DFT results

## C2H6Cl2SO [P21]
PET-MAD-S 1.6+D3(BJ) (machine-learned potential) results
remark: without LO-TO splitting
top zone-centre optical mode: 3175 cm^-1

## SiBr₄ (silicon tetrabromide) [C2/c]
HSE06+D3 results
calculated VBM–CBM gap: 5.51 eV

## CoCu₄Al₂ [R3̄m]
SevenNet-0 (machine-learned potential) results
enthalpy of formation: -0.12 eV/atom

## Ti₂NiF₉ [P3̄m1]
HSE12 results
DOS near EF (about ±0.4 eV): 0.113 states/eV per atom
spin polarization around the Fermi energy: 100 %
maximum spin magnetic moment on a single atom: 1.833 μ_B

## Sc₄P₃S [Cmmm], biaxially strained by +0.8% in the (100) plane
r²SCAN+D3(BJ)-ATM results
DOS near EF (about ±0.2 eV): 0.212 states/eV per atom
strain energy Es: 1.642 meV/atom
average in-plane stress (tensile positive): 1.773 GPa

## baddeleyite titanium dioxide, ε_[010] = +3%, uniaxial
PBE0 results
calculated smallest valence-to-conduction band gap at the same k-point: 4.708 eV
experiment: unstrained TiO2 (anatase, I41/amd): smallest direct gap = 3.98 eV (experiment quoted from earlier work)

## Cu₄Al [I4/m]
GGA-PBEsol results
DOS near EF (about ±0.2 eV): 0.294 states/eV per atom

## C15 ZrMo₂
vdW-DF-cx results
DOS near EF (about ±0.2 eV): 0.567 states/eV per atom

## PbSiC₂ [Pmm2]
r²SCAN+rVV10 results
average volume per atom: 15.7 Å^3/atom

## Pb3SnSe3Te [Amm2]
GFN1-xTB (tight binding) results
bulk modulus: 89 GPa

## TlBiS2 [R3m]
HSE results
me*: 0.22 m_0

## Nb2NiCo3 [R-3m]
r²SCAN results
average volume per atom: 12.4 Å^3/atom

## Ca₃V₂O₈ (calcium orthovanadate) [C2/m]
PBEsol+U results
calculated VBM–CBM gap: 3.63 eV
experiment: Ca3V2O8 (R3c): optical gap = 3.5 eV (fundamental absorption boundary, optical absorption)

## RaCrS₂ [P4/nmm]
r²SCAN results
second-order elastic constant C13: 19.73 GPa
second-order elastic constant C33: 99.51 GPa
second-order elastic constant C44: 17.68 GPa
maximum spin magnetic moment on a single atom: 3.523 μ_B
μ_orb of the most magnetic element: -0.021 μ_B
ν_VRH: 0.281

## ScTa₂Ga₄ [I4/mmm]
rev-vdW-DF2 results
DOS near EF (about ±0.2 eV): 0.395 states/eV per atom

## In₂Se (indium(I) selenide) [Fmm2], under 6 GPa pressure
GGA-PBEsol results
DOS near EF (about ±0.2 eV): 0.294 states/eV per atom
⟨vF⟩: 10.92 10⁵ m/s

## ReCo₃ [P6₃/mmc]
SevenNet-0 (machine-learned potential) results
average volume per atom: 11.4 Å^3/atom

## Ag₂IrBr₆ [R3̄]
r²SCAN+D3(BJ) results
enthalpy of formation: -0.56 eV/atom

## Fe3GaTl2 [P4/mmm]
LDA results
enthalpy of formation: 0.41 eV/atom

## 1:2 ordered perovskite barium cobalt niobate, under +2.25% shear between [0001] and [112̄0]
GGA-PBEsol results
mean distance to the closest neighbouring atom: 2.144 Å
min. Nb–1NN distance: 1.928 Å
first-shell Nb bond distance (max.): 2.085 Å

## InZnVF6 [P312], spins alternating (10-11) planes
r²SCAN results
magnetization M: 0.00 μB per atom

## MnB4 [Pnnm], +1.5% uniaxial strain along [001]
GGA-PBEsol results
first-shell Mn bond distance (max.): 2.233 Å
average transverse strain: -0.237 %

## In2Ge2O7 [Fd-3m]
GGA-PBEsol results
average volume per atom: 10.5 Å^3/atom
experiment: In2Ge2O7 (C2/m): volume = 12.54 Å³/atom (diffraction)

## RbYIn2Br6 [R3], -1.6% biaxial strain in the (10-10) plane
optB88-vdW results
calculated VBM–CBM gap: 3.28 eV